O substituting for N (next to 6 W) in V2W3C2N3 in P3m1 (1 in 12) was studied in DFT (PBEsol), where its density of states within about 0.4 eV of the Fermi level equals 0.311 states/eV per atom.
Within HSE06 hybrid DFT, Ni substituting for Co (site 1 of 7) in Co7Ag5Cu2 in P3m1 (14.3% Ni) is found to have a density of states within about 0.4 eV of the Fermi level of 0.290 states/eV per atom, a spin polarisation near the Fermi level of -20.96 %, a net spin moment of the cell of 13.63 μB and a largest spin moment on one atom of 2.291 μB.
Within r2SCAN meta-GGA, the (11-20) surface of TiPd4Al3 in R-3m (4.3 Å film) is found to have a work function of 4.67 eV.
A neutral Mg vacancy (10-fold site) in Ba2Mg17 in R-3m (38-atom cell, Ba-rich) was studied in PBEsol+D3(BJ) (remark: doubtful: it includes the strain energy of another functional's geometry), where its defect formation energy equals 1.16 eV.
Within r2SCAN meta-GGA, a gold substitutional on germanium (AuGe) in Cu<sub>2</sub>GeS<sub>3</sub> in Imm2, orthorhombic (1 of 5 replaced) is found to have a density of states within about 0.4 eV of the Fermi level of 0.317 states/eV per atom.
Pb substituting for Sb in Hf6InSb in Pm-3 (1 in 4) was studied in AM05 (remark: doubtful: it includes the strain energy of another functional's geometry), where its substitution energy equals 1.03 eV.
When GaAl3N4 (alloy, P63mc) is measured, the band gap is 5.2 eV (film, doped, 295 K, photoluminescence). A silicon substitutional on gallium (SiGa) in GaAl<sub>3</sub>N<sub>4</sub> in P2<sub>1</sub>, monoclinic (1 of 4 replaced) was studied in HSE06 hybrid DFT, where its calculated widest gap near the Fermi level equals 4.931 eV and its calculated gap between filled and empty levels equals 0.000 eV.
Within r2SCAN meta-GGA, a neutral Sn vacancy (5-fold site) in Au6InSn3 in Cmc21 (40-atom cell) is found to have a density of states within about 0.4 eV of the Fermi level of 0.356 states/eV per atom.
AcCuF6 in R-3m was studied in r2SCAN meta-GGA, where its largest spin moment on one atom equals 1.162 μB.
Experiment gives SO3 (P21/c) a = 6.2, b = 4.06, c = 9.31 Å (X-ray diffraction, on the paper's own axes). Within r²SCAN+D3(BJ), SO3 in P21/c is found to have a lattice constant a of 6.091 Å, a lattice constant b of 4.046 Å and a lattice constant c of 8.956 Å.
Ga substituting for Si (site 2 of 2) in alpha-SrSiO3 in C2/c (1 in 6) was studied in TM, where its net spin moment of the cell equals 1 μB and its largest spin moment on one atom equals 0.217 μB.
Within DFT (PBEsol), Ti<sub>6</sub>C<sub>2</sub>O (001) in P4<sub>2</sub>/mnm, tetragonal (slab thickness = 9.2 Å) is found to have a density of states within about 0.2 eV of the Fermi level of 0.847 states/eV per atom.
The (100) surface of RbBa2TaO5 in Immm (6.1 Å film) was studied in HSE06 hybrid DFT, where its ionization energy equals 4.24 eV.
Within PBEsol+DMFT, TiPtIn in P-62m, hexagonal is found to have a largest lasting moment of a d shell in the paramagnet of 0.377 μB, a largest instantaneous moment of a d shell of 1.647 μB and a mass enhancement of the quasiparticles of 1.448.
Within r2SCAN meta-GGA, V<sub>4</sub>Cr<sub>2</sub>Mn<sub>3</sub> (10-11) in P-3m1, trigonal (slab thickness = 12.6 Å) is found to have a density of states within about 0.2 eV of the Fermi level of 0.736 states/eV per atom.
MgCu<sub>2</sub>SiSe<sub>3</sub>Te (010) in Cm, monoclinic (slab thickness = 12.2 Å) was studied in r²SCAN+SOC, where its surface energy equals 0.55 J/m2.